crystal & space group & case & functional & remark & maximum local spin moment [μ_B] & experiment \\
\hline
zircon-type YbVO$_4$ & - & - & r2SCAN & 4f levels left out; 4f moments left out & 0.000 & - \\
Cd4Sn8Zn4O15N & Cm & - & rev-vdW-DF2+U & doubtful & 0.001 & - \\
Cl2 I1 Ti1 & Cmcm, orthorhombic & - & HSE06+D3(BJ) & doubtful: the cell's symmetry or starting geometry may have kept it from a lower structure & 0.216 & - \\
Fe1 O4 S1 & Pmn2$_1$, orthorhombic & (100) slab, slab thickness = 5.9 Å & HISS & not the ground state; doubtful: the result may have an error that comes from the set-up or the analysis & 3.560 & - \\
Fe2 N1 Ni1 Pt1 & P4/mmm, tetragonal & - & HSE06 & - & 3.243 & - \\
Bi1 O4 Ta1 & P$\bar{1}$, triclinic & Nb$_{Bi}$ (site 1 of 2), 1 out of 4 & PBEsol+U & doubtful: differences from other cells or methods may come from unequal k-meshes, smearings or other settings & 1.463 & - \\
Ba1 Cu1 I1 O6 & P312, trigonal & - & N12 & - & 0.793 & - \\
I12 Ru1 Y7 & R$\bar{3}$, rhombohedral & - & HSE06 & - & 0.095 & - \\
Ag2 Bi2 O2 S1 Se1 & P4mm, tetragonal & P$_{S}$, 1 out of 4 & EV93 & - & 0.180 & - \\
Mn1 N3 Sr1 Zr1 & P2$_1$/m, monoclinic & (110) slab, slab thickness = 9.0 Å & r2SCAN & - & 2.322 & - \\
elpasolite Rb$_2$NaErF$_6$ & - & - & mTASK & - & 2.776 & - \\
α-MnSO$_4$ & - & - & MS2 & - & 4.477 & ordered moment = 4.8 μB (for Mn, 4.2 K, neutron powder diffraction) \\
Ba1 Fe1 O5 Sr2 & Immm, orthorhombic & (010) slab, slab thickness = 5.8 Å & r2SCAN & doubtful & 2.997 & - \\
Fe1 Mn4 Ni5 & P2/m, monoclinic & - & r2SCAN & - & 2.980 & - \\
Al1 Br4 Cu1 & P$\bar{4}$2c, tetragonal & Zn$_{Al}$, 1 out of 4 & BEEF-vdW & - & 0.166 & - \\
Gd2 O1 S2 & P2$_1$/c, monoclinic & - & HSE06 & - & 6.937 & - \\
K2VBr6 & Fm-3m & (111) surface, 5.9 Å film & r2SCAN & - & 1.171 & - \\
In4 Mg1 Mn1 S8 & R3m, rhombohedral & - & r²SCAN+rVV10 & not the ground state & 4.470 & - \\
Ag1 F6 Fe1 Rb2 & Fm$\bar{3}$m, cubic & - & vdW-DF-cx+U & not the ground state & 4.380 & - \\
Al1 Bi2 O6 Sc1 & P2$_1$/c, monoclinic & Si$_{Bi}$, 1 out of 8 & r²SCAN+rVV10 & doubtful: differences from other cells or methods may come from unequal k-meshes, smearings or other settings & 0.171 & - \\
Ba3V2O8 & R-3m & Zr substituting for Ba (6-fold site), 16.7% Zr & MS1 & doubtful: the cells may differ in a second way, such as a distortion that only some of them made, so their differences needn't come from the stated change & 1.820 & - \\
Cr1 Na2 O4 Sc1 & P2/m, monoclinic & - & r2SCAN & - & 2.604 & - \\
Rb2MoBr5I & I4mm & - & HISS & - & 1.688 & - \\
Cu1 Fe1 O3 & R$\bar{3}$, rhombohedral & (0001) slab, slab thickness = 18.2 Å & LDA+U & not the ground state & 3.507 & - \\
As1 Co1 O4 & Imma, orthorhombic & (110) slab, slab thickness = 4.0 Å & PBEsol & - & 1.545 & - \\
Ca1 La2 O4 & Fd$\bar{3}$m, cubic & N$_{O}$, 1 out of 32 & r2SCAN & doubtful & 0.791 & - \\
Cl6 Mn1 Na2 Pb1 & R3, rhombohedral & - & PBEsol & - & 4.419 & - \\
Cl6 Mg1 V2 & C2/m, monoclinic & isolated sheet, layer count 2 & LDA & not the ground state & 2.822 & - \\
Cu1 Fe1 O6 Sb2 & R3, rhombohedral & - & HSE06 & doubtful: a reported test of magnetic order or of stability may not show what is said of it & 4.166 & - \\
UNI & P4/nmm & sheet, 2 layers & MS1 & - & 1.987 & - \\
F6 Mg1 Mn1 Tl2 & Fm$\bar{3}$m, cubic & S$_{F}$, 1 out of 18 & PBEsol & - & 4.327 & - \\
MnPbTeO6 & P312 & - & HISS & not the ground state & 2.791 & - \\